First-principles data

- Cs4MnS4 (P2/m): r2SCAN meta-GGA volume 37.0 Å³ per atom
- ScRhBi (F-43m): r2SCAN meta-GGA volume 21.9 Å³ per atom
- antiperovskite Fe2Ni2N (P4/mmm): r2SCAN meta-GGA volume 10.5 Å³ per atom
- TiF3 (P6_3/mcm): r²SCAN+rVV10 volume 12.9 Å³ per atom [lab value: TiF3 (R-3c): volume 14.53 Å³/atom (diffraction)]
- FeRhO2(OH)2 (P2_1/c): r2SCAN meta-GGA volume 8.1 Å³ per atom
- (CH6N3)(BF4) (R3m): r²SCAN+rVV10 volume 8.6 Å³ per atom [lab value: volume 9.73 Å³/atom (diffraction)]
- CaCo2RhB2 (Cmmm): r2SCAN meta-GGA volume 11.4 Å³ per atom
- Cs7Fe2F11 (I4/mmm): r²SCAN+U volume 21.7 Å³ per atom